First-principles data

[r2SCANh] Li2Be2GeO5 in Pna21: calculated band gap = 6.3 eV
[r2SCAN+rVV10] Cs2Hg3Se4 in Ibam: volume = 32 Å³/atom
[HSE06 hybrid DFT] BaHfP2 in R-3m: calculated band gap = 0.0 eV
[HSE06 hybrid DFT] CoO3Rb2 in Cmme: formation energy = -1.3 eV/atom
[DFT (PBE)] Cs2NaAlF6 in R-3m: net magnetic moment = 0.0 μB/atom
[a fit to the RPA's screening (on r2SCAN's bands)] AsISe in P3m1: inverse range of the screening = 1.19 Å⁻¹
[r2SCAN meta-GGA] Al2CuGa2Ni5 in R-3m, no spin: density = 7.87 g/cm³, cohesive energy = 4.45 eV/atom, states at Fermi level = 0.47 per eV per atom
[r2SCAN+rVV10] PbSnTe2 in Pmc2_1: formation energy = -0.4 eV/atom
[r2SCAN linear response, mean field] Cu3LiO6Ru2 in C2/m: mean-field Néel temperature by linear response = 392 K
[r2SCAN meta-GGA] Ba6Fe3Ge5Te5 in R-3m: density = 5.35 g/cm³, energy above competing phases = 32 meV/atom, cohesive energy = 4.20 eV/atom, states at Fermi level = 0.20 per eV per atom
[r2SCAN0] rock-salt BrNa in Fm-3m: calculated band gap = 6.6 eV; vs lab value: band gap = 7.1 eV
[HSE06 hybrid DFT] SnTe5Tl2Y2 in R3m: calculated least direct gap = 1.45 eV
[r2SCAN+rVV10] Fe4V2O11 in P321: net magnetic moment = 0.0 μB/atom
[r2SCAN+rVV10] AgLaOTe in P4/nmm: formation energy = -2.1 eV/atom
[r2SCAN meta-GGA] AlMg2O6Ta in R3: formation energy = -3.1 eV/atom
[r2SCAN+rVV10] ClF3 in P1: formation energy = -0.7 eV/atom